Simulation summary

tetragonal RhCo3 [No. 123] by N12 => volume 11.4 Å³ per atom
orthorhombic Hf2ZnN [No. 63] by MACE-MPA-0 (machine-learned potential) => volume 15.6 Å³ per atom
trigonal ordered CdSe0.5S0.5 [No. 156] by GGA-PBEsol => volume 26.5 Å³ per atom
tetragonal K2MgH4 [No. 139] by HSE06 hybrid DFT => volume 15.6 Å³ per atom [expt.: volume = 15.82 Å³/atom (diffraction)]
tetragonal Sc5Ir4In [No. 123] by r2SCAN meta-GGA => volume 18.0 Å³ per atom
rhombohedral LiCu3 [No. 166] by GAM => volume 13.0 Å³ per atom
monoclinic Te2SeSO8 [No. 8] by MACE-MPA-0 (machine-learned potential) => volume 16.4 Å³ per atom
Rb2NbBr2I4 [C2/m] by PET-OMAD-S (machine-learned potential) => volume 36.7 Å³ per atom
orthorhombic BeGeN2 [No. 33] by PET-MAD-S 1.6 (machine-learned potential) => volume 9.2 Å³ per atom
orthorhombic CrFeIr6 [No. 51] by GGA-PBEsol (remark: not the ground state) => volume 13.5 Å³ per atom
Cs2PbCl2I2 [I4/mmm] by optB88-vdW => volume 42.3 Å³ per atom
monoclinic RbMn3Cr2S8 [No. 12] by GGA-PBEsol => volume 16.8 Å³ per atom
LuYO4 [Cm] by GGA-PBEsol => volume 12.3 Å³ per atom
tetragonal MnFe3 [No. 123] by GGA-PBEsol => volume 10.7 Å³ per atom
orthorhombic Zr2TiGeO8 [No. 65] by MACE-MPA-0 (machine-learned potential) => volume 11.8 Å³ per atom
orthorhombic Si2GeO6 [No. 46] by r2SCAN meta-GGA => volume 13.4 Å³ per atom
monoclinic Ti4TlIn3Sn4 [No. 8] by r2SCAN meta-GGA => volume 21.0 Å³ per atom
monoclinic Sc4Au3Sn [No. 12] by r2SCAN meta-GGA => volume 20.4 Å³ per atom
tetragonal ordered W2.5Mo0.5Ni [No. 115] by EAM (force field) => volume 15.5 Å³ per atom
orthorhombic ordered CdSe0.25Te0.75 [No. 38] by GGA-PBEsol => volume 32.7 Å³ per atom
monoclinic vanadium dioxide [No. 12] by GAM => volume 10.8 Å³ per atom [expt.: VO2 (P21/c): volume = 9.84 Å³/atom (diffraction)]
cubic Pd4MgAl3 [No. 229] by GGA-PBEsol => volume 14.4 Å³ per atom
monoclinic ordered InGaS2.5Se0.5 [No. 5] by r2SCAN meta-GGA => volume 20.8 Å³ per atom
monoclinic ordered GaSe0.75S0.25 [No. 8] by r2SCAN+D3(BJ) => volume 23.7 Å³ per atom
Ca2Pd3RhGe2P2 [C2] by r2SCAN meta-GGA => volume 17.4 Å³ per atom
orthorhombic Y3AsP2O12 [No. 21] by HSE06 hybrid DFT => volume 21.1 Å³ per atom
LaAuZn2Si [Imm2] by SevenNet-0 (machine-learned potential) => volume 19.6 Å³ per atom
tetragonal Ti2NbGe2 [No. 127] by GGA-PBEsol => volume 15.8 Å³ per atom
orthorhombic La3Au2 [No. 69] by r2SCAN+D3(BJ)-ATM => volume 28.0 Å³ per atom
La2Ni3Si2 [C2/m] by PET-OMat-S (machine-learned potential) => volume 18.0 Å³ per atom [expt.: La2Ni3Si2 (P21/c): volume = 18.65 Å³/atom (293 K, diffraction)]
orthorhombic ordered Sc2In0.5Ga0.5 [No. 38] by GGA-PBEsol => volume 21.1 Å³ per atom
Ni4Al [I4/m] by GGA-PBEsol => volume 10.8 Å³ per atom